Simulation summary

A neutral O vacancy (next to 1 Cd, 1 Sn and 2 Zn) in CdZn3Sn2O8 (R-3m) (28-atom cell) was studied in hybrid DFT (HSE06), where its theoretical largest gap near E_F equals 1.508 eV and its theoretical ε(lowest unoccupied) − ε(highest occupied) equals 1.508 eV. Within hybrid DFT (HSE06), the Sc_{Zr} defect (site 1 of 2) in a sheet of Se10SnZr4 (6.25% Sc doping) is found to have a theoretical largest gap near E_F of 0.998 eV and a theoretical ε(lowest unoccupied) − ε(highest occupied) of 0.000 eV. The In_{Ta} defect in Ba2LaO6Ta (R-3) (1 out of 4) was studied in DFT (PBEsol), where its theoretical largest gap near E_F equals 3.516 eV and its theoretical ε(lowest unoccupied) − ε(highest occupied) equals 0.000 eV. Within hybrid DFT (HSE06), the Vac_{Cd}⁰ defect (site 1 of 3) in AlCd3InO6 (R3m) (33 atoms per supercell) is found to have a theoretical largest gap near E_F of 0.876 eV, a theoretical ε(lowest unoccupied) − ε(highest occupied) of 0.031 eV, a total magnetic moment per cell of 2 Bohr magnetons and a maximum atom-resolved spin moment of 0.565 Bohr magnetons. Within DFT (r2SCAN), a neutral I vacancy (site 1 of 3) in Na4LiI5 (Immm) (50-atom cell) is found to have a theoretical largest gap near E_F of 3.246 eV and a theoretical ε(lowest unoccupied) − ε(highest occupied) of 0.648 eV. The Vac_{Zn}⁰ defect (site 1 of 4) in ordered Mg0.125Zn0.875O (C2) (32 atoms per supercell) was studied in hybrid DFT (HSE06) (remark: doubtful: the result may owe much to the strain of another method's geometry), where its theoretical largest gap near E_F equals 1.890 eV and its theoretical ε(lowest unoccupied) − ε(highest occupied) equals 0.305 eV. The Si_{O} defect in rock-salt CaO (Fm-3m) (1 out of 16) was studied in DD-PBE0 (remark: doubtful), where its theoretical largest gap near E_F equals 1.687 eV. Experimentally, undoped CaO (Fm-3m) has a band gap of 6.9 eV (direct, from optical data). Within hybrid DFT (HSE06), a neutral In-on-Mn antisite (site 1 of 2) in InMn2GaO6 (R3) (40-atom cell) (remark: doubtful) is found to have a theoretical largest gap near E_F of 0.575 eV. Within hybrid DFT (HSE06), Al2In3NP4 (Cm) is found to have a theoretical largest gap near E_F of 1.258 eV and a theoretical ε(lowest unoccupied) − ε(highest occupied) of 1.258 eV. A neutral As-on-Sb antisite (next to 3 Al and 1 In) in In2Al2AsSb3 (P1) (32-atom cell) was studied in DFT (r2SCAN), where its theoretical largest gap near E_F equals 0.553 eV and its theoretical ε(lowest unoccupied) − ε(highest occupied) equals 0.553 eV. The Vac_{Tl}⁰ defect (site 1 of 2) in FrI4Tl3 (Cmmm) (32 atoms per supercell) was studied in HSE12, where its theoretical largest gap near E_F equals 3.110 eV, its theoretical ε(lowest unoccupied) − ε(highest occupied) equals 0.000 eV, its total magnetic moment per cell equals 1 Bohr magnetons and its maximum atom-resolved spin moment equals 0.113 Bohr magnetons. Within hybrid DFT (HSE06), fergusonite NbO4Y (C2/c) is found to have a theoretical largest gap near E_F of 5.273 eV and a theoretical ε(lowest unoccupied) − ε(highest occupied) of 5.273 eV. Measurements on it find a band gap of 4.1 eV. Within HISS, O4SiZn2 (I-42d) is found to have a theoretical largest gap near E_F of 5.738 eV and a theoretical ε(lowest unoccupied) − ε(highest occupied) of 5.738 eV. As measured, O4SiZn2 (willemite, R-3) has a band gap of 5.4 eV. Within r²SCANh, the Vac_{N}⁰ defect (next to 3 In and 1 Sc) in AlInN3Sc (P3m1) (48 atoms per supercell) is found to have a theoretical largest gap near E_F of 1.421 eV and a theoretical ε(lowest unoccupied) − ε(highest occupied) of 0.000 eV. Within hybrid DFT (HSE06), a neutral Zn-on-S antisite in Be2Zn3SSe4 (I-4m2) (50-atom cell) is found to have a theoretical largest gap near E_F of 1.589 eV, a theoretical ε(lowest unoccupied) − ε(highest occupied) of 1.218 eV, a total magnetic moment per cell of 2 Bohr magnetons and a maximum atom-resolved spin moment of 0.221 Bohr magnetons. Within DD-r²SCANH, the Ge_{V} defect in O4ScV (C2/c) (1 out of 4) (remark: doubtful: a hybrid seldom loses a moment, so this one has probably kept a false state from its start) is found to have a theoretical largest gap near E_F of 3.544 eV, a theoretical ε(lowest unoccupied) − ε(highest occupied) of 0.000 eV, a total magnetic moment per cell of 0.000 Bohr magnetons and a maximum atom-resolved spin moment of 0.000 Bohr magnetons. As measured, undoped O4ScV (I41/amd) has an optical gap of 3.49 eV (77 K, lowest band of the luminescence excitation spectrum).